## Al₂GaP₃ (#119), uniaxial strain ∥ [001]: -0.8%
GFN1-xTB (tight binding) results
volume: 21.7 Å³/atom

## bcc wolfram
GGA-PBEsol results
volume: 15.7 Å³/atom
measured: volume = 15.85 Å³/atom (298 K, diffraction)

## cubic aluminium arsenide, uniaxial strain ∥ [001]: -0.5%
PET-MAD-S 1.6 (machine-learned potential) results
volume: 22.9 Å³/atom
measured: unstrained AlAs (F-43m): volume = 22.67 Å³/atom (diffraction)

## rock-salt yttrium monoantimonide (#225)
PET-OMAD-S (machine-learned potential) results
volume: 28.6 Å³/atom
measured: volume = 29.28 Å³/atom (diffraction)